Simulation summary

At the DFT-PBE level, La(Sr) in cubic strontium titanium oxide (space group Pm-3m, No. 221) (La doping level: 14.3%) shows a lattice constant a of 3.941 Å, a mean distance between the dopant and its 12 nearest neighbours of 2.741 Å and a relative change in volume per atom of 0.212 %.
According to DFT (LDA), PbSnSb2 (space group R3m) has a lattice constant a of 4.106 Å, a c-axis length of 23.80 Å, a mass density of 8.166 g/cc, a mean nearest-neighbour distance of 3.058 Å and a shortest interatomic distance of 3.034 Å.
According to DFT-PBE, SnSiGe2 (space group R3m) has a lattice constant a of 4.175 Å and a c-axis length of 20.50 Å.
At the DFT-PBE level, As(Si) in Ge1 Si1 W1 (space group Cmcm, No. 63) (1 out of 12) shows a lattice constant a of 4.663 Å, a b of 8.097 Å, a c-axis length of 4.657 Å, a mean distance between the dopant and its 10 nearest neighbours of 2.723 Å and a relative change in volume per atom of 0.678 %.
At the PBE+D3(BJ) level, ordered In0.5Ga0.5Se (space group Cm, No. 8) shows a lattice constant a of 16.48 Å, a b of 3.900 Å, a c-axis length of 6.804 Å, a mass density of 5.258 g/cc, a mean nearest-neighbour distance of 2.531 Å and a lattice angle β of the conventional cell of 98.29 °.
According to DFT-r2SCAN, ordered Sn0.25Ge0.75 (space group P3m1, No. 156) has a lattice constant a of 4.161 Å, a c-axis length of 6.882 Å, a mass density of 5.417 g/cc, a mean nearest-neighbour distance of 2.514 Å and an average distance between Ge and its 4 nearest neighbours of 2.544 Å.
Experiment gives CaCN2 (R-3m) a = 3.701, c = 14.714 Å (diffraction) and a density of 2.29 g/cm³ (hexagonal, 298 K). At the DFT-r2SCAN level, CaCN2 (space group R-3m) shows a lattice constant a of 3.688 Å, a c-axis length of 14.83 Å, a mass density of 2.284 g/cc, a mean nearest-neighbour distance of 1.539 Å and a shortest interatomic distance of 1.230 Å.
According to DFT-PBEsol, S5 Se1 Ti6 (space group P-6m2, No. 187) has a lattice constant a of 3.230 Å and a c-axis length of 19.41 Å.
According to DFT-PBEsol, Pt1 Si2 Ti1 (space group Pmn2_1, No. 31) has a lattice constant a of 3.545 Å, a b of 5.468 Å, a c-axis length of 6.242 Å, a mass density of 8.210 g/cc, a mean nearest-neighbour distance of 2.511 Å and a shortest interatomic distance of 2.494 Å.
According to DFT-PBE, F(O) (site 2 of 3) in tantalum(V) oxide (space group Pmmn, No. 59) (F doping level: 5%) has a lattice constant a of 3.872 Å, a b of 13.11 Å, a c-axis length of 3.913 Å, a mean distance between the dopant and its 2 nearest neighbours of 2.045 Å and a relative change in volume per atom of 0.343 %.
At the DFT-r2SCAN level, Al(Cd) in ordered Cd0.5Zn0.5Te (space group R3m, No. 160) (Al doping level: 25%) shows a lattice constant a of 4.453 Å, a c-axis length of 22.17 Å, a mean distance between the dopant and its 4 nearest neighbours of 2.712 Å and a relative change in volume per atom of -0.326 %.
At the DFT-PBEsol level, ordered In0.5Al0.5Sb (space group P-4m2, No. 115) (with +1% equibiaxial strain applied parallel to (001)) shows a lattice constant a of 4.526 Å and a c-axis length of 6.264 Å.
According to PBE+D3(BJ), Cl(Se) (site 3 of 5) in Nb2 S3 Se5 W2 (space group P3m1, No. 156) (Cl doping level: 6.67%) has a lattice constant a of 3.289 Å, a c-axis length of 24.91 Å, a mean distance between the dopant and its 3 nearest neighbours of 2.513 Å and a relative change in volume per atom of -0.360 %.
At the DFT-PBEsol level, Br1 Cl4 Na4 Tl1 (space group R-3m, No. 166) shows a lattice constant a of 4.071 Å and a c-axis length of 51.20 Å.
At the rVV10 level, Ge3 S2 Se2 Sn1 (space group Pm, No. 6) shows a lattice constant a of 4.460 Å, a b of 3.920 Å and a c-axis length of 11.21 Å.
According to DFT-PBEsol, B1 C5 Hf3 Ta3 (space group Cm, No. 8) has a lattice constant a of 13.98 Å, a b of 3.204 Å, a c-axis length of 6.433 Å and a lattice angle β of the conventional cell of 103.3 °.
Experimentally, LaGaO3 (R-3c) has a = 5.579, c = 13.54 Å (high-temperature, LaAlO3 type, high-temperature phase, hexagonal axes). Experimentally, LaGaO3 (perovskite, Pnma) has a density of 7.208 g/cm³ (from unit-cell volume). At the DFT-PBEsol level, rhombohedral lanthanum gallium oxide (space group R-3c, No. 167) shows a lattice constant a of 5.526 Å, a c-axis length of 13.28 Å, a mass density of 7.282 g/cc, a mean nearest-neighbour distance of 2.060 Å and an average distance between Ga and its 6 nearest neighbours of 1.975 Å.
At the DFT-PBEsol level, As(Sn) (site 1 of 3) in Au2 Cu1 Sn3 (space group P-3m1, No. 164) (1 out of 18) shows a lattice constant a of 4.252 Å, a c-axis length of 16.02 Å, a mean distance between the dopant and its 6 nearest neighbours of 2.699 Å and a relative change in volume per atom of -0.663 %.
At the DFT-PBEsol level, Mg1 O6 Zn5 (space group Cm, No. 8) shows a lattice constant a of 11.82 Å, a b of 3.249 Å and a c-axis length of 7.652 Å.
According to DFT-PBE, In1 P2 S7 Tl1 (space group C2, No. 5) has a lattice constant a of 8.916 Å, a b of 10.17 Å and a c-axis length of 6.858 Å.
At the DFT-PBEsol level, W3MoO12 (space group P4) shows a lattice constant a of 5.240 Å and a c-axis length of 7.882 Å.
According to DFT-PBEsol, ordered Sn0.25Si0.75 (space group P1, No. 1) has a lattice constant a of 3.964 Å, a b of 7.048 Å and a c-axis length of 10.73 Å.
At the DFT-PBEsol level, Si(Ga) (site 4 of 6) in As5 Ga6 P1 (space group P3m1, No. 156) (1 out of 18) shows a lattice constant a of 3.989 Å, a c-axis length of 19.38 Å, a mean distance between the dopant and its 4 nearest neighbours of 2.347 Å and a relative change in volume per atom of 0.216 %.
According to DFT-PBEsol, PtNi3 (space group R-3m) has a lattice constant a of 2.599 Å and a c-axis length of 48.80 Å.
At the DFT-PBE level, Al2 As2 In2 P1 Sb1 (space group Pmm2, No. 25) shows a lattice constant a of 4.250 Å, a b of 8.503 Å and a c-axis length of 6.000 Å.
At the rVV10 level, Sb substituting for Sn in SnGeBr2I2 (space group P2/m) (1 in 4) shows a lattice constant a of 6.580 Å, a b of 4.342 Å, a c-axis length of 7.514 Å, a mean distance between the dopant and its 6 nearest neighbours of 3.082 Å and a relative change in volume per atom of 0.369 %.
According to DFT-PBE, Zn(Al) (next to 4 As) in Al1 As2 Ga2 N1 (space group Pm, No. 6) (1 out of 4) has a lattice constant a of 6.523 Å, a b of 3.708 Å, a c-axis length of 9.258 Å, a mean distance between the dopant and its 4 nearest neighbours of 2.377 Å and a relative change in volume per atom of -0.728 %.
According to DFT-PBE, Mo1 Ni6 Si6 (space group P6/mmm, No. 191) has a lattice constant a of 4.877 Å, a c-axis length of 7.523 Å, a mass density of 6.607 g/cc, a mean nearest-neighbour distance of 2.376 Å and a shortest interatomic distance of 2.347 Å.
According to DFT-PBEsol, Ru(Pt) (next to 5 Al, 3 Cu and 3 Pt) in Al2 Cu1 Pt2 (space group P3m1, No. 156) (1 out of 12) has a lattice constant a of 4.167 Å, a c-axis length of 5.141 Å, a mean distance between the dopant and its 11 nearest neighbours of 2.614 Å and a relative change in volume per atom of -0.299 %.
Experimentally, LaSb (Fm-3m) has a = 6.47 Å (rock-salt). According to DFT-PBEsol, rock salt lanthanum monoantimonide (space group Fm-3m, No. 225) has a lattice constant a of 6.452 Å, a mass density of 6.447 g/cc, a mean nearest-neighbour distance of 3.226 Å and a shortest interatomic distance of 3.226 Å.
According to DFT-PBEsol, Pb substituting for In (next to 2 As and 2 P) in In4PAs3 (space group Amm2) (12.5% Pb) has a lattice constant a of 4.326 Å, a b of 8.588 Å, a c-axis length of 12.19 Å, a mean distance between the dopant and its 4 nearest neighbours of 2.735 Å and a relative change in volume per atom of 2.794 %.
At the DFT-r2SCAN level, P(N) in zinc blende gallium(III) nitride (space group F-43m, No. 216) (1 out of 27) shows a lattice constant a of 4.534 Å, a mean distance between the dopant and its 4 nearest neighbours of 2.188 Å and a relative change in volume per atom of 2.451 %.